First-principles data

Crystal & Symmetry & Case & measured & Method & Remark & Result \\
\hline
hexagonal titanium oxide TiO$_{2}$ & No. 180 & +2% (10$\bar{1}$0) biaxial strain & unstrained TiO2 (anatase, I41/amd): hole mass = 0.8 m_e & optB88-vdW & doubtful & orientationally averaged effective hole mass (harmonic average) 1.703 m0 \\
tin selenide SnSe$_{2}$ & - & 2D sheet, -1.2% in-plane biaxial strain & - & revPBE & without LO-TO splitting & highest optical phonon frequency at Γ 251 cm-1 \\
monoclinic magnesium scandium hafnium oxide MgSc$_{6}$HfO$_{12}$ & No. 5 & -0.5% (001) biaxial strain & - & DFT (PBE) & - & calculated direct gap E$_{g}$,dir 4.026 eV \\
tetragonal AgCuIn$_{2}$S$_{2}$Se$_{2}$ & No. 81 & +0.8% (100) biaxial strain & - & PBE+D3 & - & calculated energy band gap 0.00 eV \\
Ga3AlN3P & P3m1 & - & - & DFT (PBEsol) & - & density of electronic states g(E) within roughly 0.4 eV on either side of the Fermi level 0.064 states/eV per atom \\
trigonal intermetallic PtAg$_{5}$ & No. 164 & - & - & r2SCAN meta-GGA & doubtful: it includes the strain energy of another functional's geometry & formation energy from the elements -0.01 eV/atom \\
wurtzite AlSb & P63mc & +2.4% biaxial strain in the (0001) plane, other dimensions held & unstrained AlSb (phase not stated): band gap = 1.6 eV (indirect, approximate absorption edge, optical absorption) & GW (G0W0@PBE) & - & calculated energy band gap 1.14 eV \\
monoclinic ordered SnS$_{0.25}$Te$_{0.75}$ & No. 6 & - & - & WC & doubtful: it includes the strain energy of another functional's geometry & formation energy from the elements -0.31 eV/atom \\
rhombohedral ordered AlP$_{0.5}$As$_{0.5}$ & No. 160 & P = 0.5 GPa & - & DFT (PBE) & without LO-TO splitting & highest optical phonon frequency at Γ 411 cm-1 \\
trigonal aluminum lutetium oxide AlLuO$_{3}$ & No. 156 & - & AlLuO3 (hexagonal): static permittivity = 10 (film, accumulation capacitance) & DFT (PBE) & - & static dielectric constant ε$_{0}$ 10.7 \\
ZrSiTe & P4/nmm & +1% biaxial strain in the (100) plane, other dimensions held & - & r²SCAN+rVV10 & without LO-TO splitting & highest optical phonon frequency at Γ 339 cm-1 \\
tetragonal ordered BaZr$_{0.5}$Ti$_{0.5}$O$_{3}$ & No. 123 & +2% (100) biaxial strain & - & DFT (PBE) & - & average electron effective mass 0.64 m0 \\
GeSi6C & Pm & +1.6% uniaxial strain along [010] & - & MACE-MPA-0 (machine-learned potential) & - & volume 18.1 A^3/atom \\
InAlO3 & R32 & +2% biaxial strain in the (10-10) plane, other dimensions held & - & PET-MAD-S 1.6 (machine-learned potential) & - & strain-induced change in total energy 11.89 meV atom⁻¹; mean biaxial stress (tension positive) 8.571 GPa \\
hexagonal titanium sulfide TiS & No. 194 & - & formation enthalpy = -271.96 kJ/mol (NiAs type, 298 K) & DFT (PBE) & - & formation energy from the elements -1.43 eV/atom \\
orthorhombic O$_{4}$SiTe & No. 65 & - & - & DFT (PBEsol) & - & formation energy from the elements -1.64 eV/atom \\
Pb3Ge5S3Se5 & - & sheet & - & r²SCAN+rVV10 & doubtful & E$_{vac}$ − E$_{CBM}$ 4.24 eV \\
orthorhombic ordered Sn$_{0.5}$Si$_{0.5}$O$_{2}$ & No. 65 & - & - & DFT-LDA & - & average electron effective mass 0.30 m0 \\
trigonal tungsten oxide WO$_{2}$ & No. 154 & P = 9 GPa & WO2 (monoclinic, P21/c) at ambient pressure: density = 10.82 g/cm³ (X-ray density) & DFT (PBE) & - & a 4.755 Å; lattice parameter c 5.262 Å; ρ$_{calc}$ 10.43 g/cm3; average distance from each atom to its closest neighbor 1.887 Å; mean distance d$_{avg}$ of the 4 nearest atoms from the W site 1.927 Å \\
brunogeierite (Fe$_{2}$GeO$_{4}$) & - & - & - & LAK & - & net spin moment 1.14 μB/atom \\
MnZnS2 & Cm & +1.5% biaxial strain in the (010) plane, other dimensions held & - & PW91 & - & max. atomic spin moment m$_{s}$ 4.360 μB \\
HfZrO4 & P21/c & - & - & DFT (PBE) & - & formation energy from the elements -3.43 eV/atom \\
orthorhombic GeScSiV & No. 26 & -0.8% (100) biaxial strain & - & PET-MAD-S 1.6 (machine-learned potential) & - & volume 15.7 A^3/atom \\
tetragonal indium silver oxide InAgO & No. 123 & at the lattice parameters of InNaO & - & DFT (PBEsol) & - & average distance from each atom to its closest neighbor 2.270 Å; mean distance d$_{avg}$ of the 4 nearest atoms from the Ag site 2.366 Å \\
PbHF & F-43m & - & - & PW91 & - & calculated direct gap E$_{g}$,dir 2.980 eV \\
trigonal intermetallic Au$_{7}$Ag$_{3}$Sn$_{2}$Bi$_{3}$ & No. 156 & P = 3 GPa & - & DFT (PBE) & - & volume 22.9 A^3/atom \\
niningerite (MgS) & - & - & volume = 17.61 Å³/atom (diffraction) & DFT (PBE) & - & volume 17.8 A^3/atom \\
orthorhombic barium calcium chromium oxide Ba$_{2}$CaCr$_{2}$O$_{7}$ & No. 63 & - & - & PBE+U & - & max. atomic spin moment m$_{s}$ 2.090 μB \\
tetragonal lithium aluminum iodide LiAlI$_{4}$ & No. 115 & - & - & PBE+D3(BJ) & - & a 4.490 Å; lattice parameter c 9.889 Å; ρ$_{calc}$ 4.511 g/cm3; average distance from each atom to its closest neighbor 2.692 Å \\
trigonal Bi$_{4}$GeTe$_{7}$ & No. 164 & P = 4 GPa & - & GFN1-xTB (tight binding) & - & volume 27.5 A^3/atom \\
monoclinic cesium hafnium sulfide Cs$_{2}$HfS$_{3}$ & No. 11 & ε_[001] = -0.75%, uniaxial & - & GLLB-SC & - & average electron effective mass 0.83 m0 \\
orthorhombic barium germanide BaGe & No. 63 & ε_[100] = +2%, uniaxial & unstrained BaGe (Cmcm): volume = 32.45 Å³/atom (diffraction) & DFT (PBE) & - & volume 34.1 A^3/atom \\